r²SCAN+rVV10 gives NaY(IO3)4 [Cc] a theoretical band-gap energy of 3.7 eV.
hybrid DFT (HSE06) gives IO8RbSe2 [No. 12] a theoretical band-gap energy of 3.6 eV.
hybrid DFT (HSE06) predicts that GeSe (germanium selenide) [No. 166] has a theoretical band-gap energy of 0.2 eV. Measurements on GeSe (Pnma) find a band gap of 1.2 eV (optical).
hybrid DFT (HSE06) predicts that NOY2 [No. 15] has a theoretical band-gap energy of 0.0 eV.
hybrid DFT (HSE06) predicts that MgRu2Si [No. 63] has a theoretical band-gap energy of 0.0 eV.
hybrid DFT (HSE06) predicts that CeSe6U2 [No. 12] has a theoretical band-gap energy of 0.0 eV.
hybrid DFT (HSE06) predicts that K2PdCl2F4 [I4/mmm] has a theoretical band-gap energy of 2.9 eV.
DFT (r2SCAN) predicts that Np2O7Tl2 [No. 12] has a theoretical band-gap energy of 1.1 eV.
DFT (r2SCAN) gives AgAu2Ge [No. 225] a theoretical band-gap energy of 0.0 eV.
hybrid DFT (HSE06) predicts that Ag2Cl6Rh [No. 148] has a theoretical band-gap energy of 0.0 eV.
r²SCAN+rVV10 gives ClErH [No. 166] (remark: 4f levels left out) a theoretical band-gap energy of 0.0 eV.
r²SCAN+rVV10 gives C18H17Cl2NO5 [No. 1] a theoretical band-gap energy of 1.6 eV.
r²SCAN+U gives BaBiCoO4 [P-1] a theoretical band-gap energy of 2.3 eV.
hybrid DFT (HSE06) gives BrCl2MgRb [No. 123] a theoretical band-gap energy of 5.1 eV.
hybrid DFT (HSE06) gives Ni2Mn3Sb(PO4)6 [P1] a theoretical band-gap energy of 2.6 eV.
hybrid DFT (HSE06) gives Sr3(BO3)2 [R-3c] a theoretical band-gap energy of 6.3 eV.